According to DD-PBE0, the point defect Cu_Mo in molybdenite (moly disulfide) (P6₃/mmc) (dopant: Cu, 25%) (remark: doubtful) has a net spin moment of the cell of 0.276 μB and a largest spin moment on one atom of 0.071 μB. At the r2SCAN-L level, La4YGa5 (P4/mmm) shows a density of states within about 0.2 eV of the Fermi level of 0.534 states/eV per atom. At the r2SCAN level, Ba₁₅YAu₄Ga₄ (I4mm) shows a lattice constant a of 8.087 Å and a lattice constant c of 30.76 Å. According to HSE06, a (010) slab of WSnS₃Te (Imm2) (t_film = 8.7 Å) (remark: doubtful: this k-mesh is coarse for a metal) has an electron affinity of 4.4 eV. According to AM05, the point defect W_Ta in NaBi₂TaO₆ (R3) (on 1 of 4 sublattice sites) has a net spin moment of the cell of 0.999 μB and a largest spin moment on one atom of 0.604 μB. According to HSE06, the point defect Te_Zn in ilmenite-type zinc metagermanate (on 1 of 8 sublattice sites) (remark: doubtful: two programs disagree under PBEsol) has a theoretical widest gap near the Fermi level of 1.960 eV. At the r2SCAN+SOC level, LaU₃As₄ (Pm3̄m) (remark: doubtful: it includes the strain energy of another functional's geometry) shows an energy of mixing from UAs and LaAs in the Fm-3m structure of 8.958 meV/atom. According to PBEsol, the point defect Ni_Al in theta-Al₂Cu (dopant: Ni, 6.25%) has a density of states within about 0.4 eV of the Fermi level of 0.357 states/eV per atom. At the r2SCAN level, HfNi₆Sb (P4/mmm) shows a density of states within about 0.4 eV of the Fermi level of 0.529 states/eV per atom. According to r2SCAN+rVV10, the neutral point defect Sb_In (site 6 of 6) in In₆GaSb₇ (P1) (28-atom cell, μ_i = μ_i(pure element)) (remark: doubtful: it includes the strain energy of another functional's geometry) has a formation energy of 1.7 eV. At the HISS level, a (100) slab of Pt₂Pd₂Ni₅ (C2/m) (t_film = 5.2 Å) (remark: doubtful) shows a work function of 4.4 eV. According to r2SCAN+SOC, the point defect Sb_Sn (10-fold site) in In₃Au₃PdSn₂ (P3m1) (on 1 of 8 sublattice sites) (remark: doubtful: it includes the strain energy of another functional's geometry) has a substitution energy of 0.3 eV. At the HSE06 level, 4H-stannic sulfide (P6₃mc) shows a theoretical widest gap near the Fermi level of 1.795 eV and a theoretical gap between filled and empty levels of 1.795 eV. When it is measured, the band gap is 2.22 eV (4-layer polytype, optical absorption). At the GW (G0W0 from r2SCAN) level, the point defect Br_S in RbAuZnS₂ (C2/m) (on 1 of 12 sublattice sites) shows a theoretical gap between filled and empty levels of 1.199 eV. According to PET-OMAD-S (machine-learned potential), the point defect Sc_Ti in tistarite (dititanium trioxide) (on 1 of 16 sublattice sites) has a substitution energy of -1.2 eV. At the LDA level, MnAsSe₄ (C2/m) shows a net magnetic moment of 0.4 μB per atom.